Cu2MgSiTe4 (I-4); r²SCAN+rVV10; volume per atom 27.5 Å^3/atom
Ca5MnO6(101) surface (C2/m); r²SCAN; surface energy γ 0.76 J m-2
ZnHfN2 (P3m1); HSE; calculated smallest direct band-gap energy E_g,dir 3.73 eV; calculated SOC-corrected band gap 3.30 eV
Li2SnTeO6 (Pnn2), (100) surface; r²SCAN; semilocal EA 5.16 eV; ionisation energy I at the semilocal level 8.24 eV
ZrSn2O6 (Pbcn), (110) surface; r²SCAN; surface energy γ 1.60 J m-2
Tl2CdSnS4 (I-42m); r²SCAN+rVV10; volume per atom 25.4 Å^3/atom
HfTaN3 (Pnma); r²SCAN; density 12.62 g cm⁻³; energy relative to competing phases 68 meV atom⁻¹; cohesive energy of the solid 7.22 eV per atom
ordered GeTe0.2Se0.8(31-2) surface (C2/m); r²SCAN+rVV10; surface energy γ 0.34 J m-2
SrY2O2 (I4/mmm); r²SCAN+rVV10; formation energy -2.54 eV per atom
Heusler ScCu2Ga (Fm-3m); r²SCAN; total magnetic moment per atom 0.00 μB/atom
K2CuTaSe4 (Fddd); DD-RSH-CAM with spin-orbit coupling; calculated DD-RSH-CAM direct–fundamental gap difference E_g,dir − E_g 0.07 eV
wurtzite-derived Zn3MoN4; HSE06 with spin-orbit coupling where it matters, over all directions; average electron effective mass 1.96 m_0
Ag40GeSi7O32 (Cm); r²SCANh; total magnetic moment per atom 0.00 μB/atom
Ta2Cr2C3(201) surface (C2/m); r²SCAN; electron work function 3.87 eV
CuAu-ordered InGaSb2 (P-4m2), start: HSE06; GW (G0W0 from HSE06); calculated VBM–CBM gap 0.47 eV [experiment: Ga0.5In0.5Sb (alloy, F-43m): band gap = 0.34 eV]
Rb2KRhCl6 (P-3m1); HSEsol; total magnetic moment per atom 0.00 μB/atom
Ca9Sn3O2 (P-3m1), (01-12) surface; r²SCAN (remark: on (01−12), N next to Ca, H to O); r2SCAN final-state (FS) energy of NH3 split into neighbouring adsorbates -0.63 eV
Cs2Ni(NO3)4 (P-1); r²SCAN+rVV10; volume per atom 15.0 Å^3/atom
Sr2MnSbO6 (I4/m); r²SCAN; total magnetic moment per atom 0.40 μB/atom
Gd2WO6 (P212121); HSE; calculated VBM–CBM gap 4.95 eV
CaInI3 (Cmcm); HSE; calculated smallest direct band-gap energy E_g,dir 3.68 eV
Hf3TaFe8 (P3m1); r²SCAN; bulk modulus B_0 157 GPa [experiment: Hf3TaFe8 (alloy, P63/mmc): bulk modulus = 247 GPa (synchrotron X-ray diffraction to 10 GPa)]
CdSc2S4 thiospinel; HSE; calculated smallest direct band-gap energy E_g,dir 1.96 eV; calculated SOC-corrected band gap 1.93 eV [experiment: optical gap = 2.3 eV (spinel, optical absorption)]
CaPtSi(210) surface (P213); r²SCAN; electron work function 3.91 eV